Simulation summary

compound, symmetry, case, functional, remark, IP [eV], expt.
wurtzite CuI (10-10) surface, "P6_3mc, #186", slab thickness = 3.6 Å, PBEsol, -, 4.61, CuI (F-43m): ionisation energy 5.2 eV
3R-MoSSe, R3m, "sheet, 1 layer", LDA, doubtful, 5.52, -
tetragonal PbO, -, "2D sheet, 3 layers thick", LDA, -, 4.49, -
Mo1 Se1 Te1, "P-3m1, #164", "2D sheet, 3 layers thick", HSE06@PBE, doubtful, 4.37, -
rutile-type CaBr2 (001) surface, -, slab thickness = 4.4 Å, PBE, -, 7.33, -
Al1 In1 O3 (010) surface, "Cc, #9", slab thickness = 6.1 Å, HSE06@PBE, -, 7.69, -
Cd2 Se1 Te1 (11-20) surface, "P3m1, #156", slab thickness = 4.5 Å, revPBE, -, 5.68, -
ottemannite Sn2S3 (010) surface, "Pnma, #62", slab thickness = 3.8 Å, PBE, -, 5.66, "Sn2S3 (Pnma): ionisation energy 4.66 eV (single crystal, 300 K, XPS)"
alpha-CuInSe2 (110) surface, -, slab thickness = 6.1 Å, LDA, -, 5.29, "CuInSe2 (I-42d): ionisation energy 5.65 eV (single crystal, (011) face, photoelectron spectroscopy)"
Ge1 N2 O1 Si1 (100) surface, "P2_1, #4", slab thickness = 14.3 Å, LDA, -, 7.02, -
C1 Pb1 Si1 Te1, -, "neutral Te-on-Pb antisite defect in a sheet, 36-atom supercell", HSE06, doubtful, 3.29, -
S8 Sn3 Zr1, "P2/m, #10", "2D sheet, layer count 1", HSE06@PBE, -, 7.22, -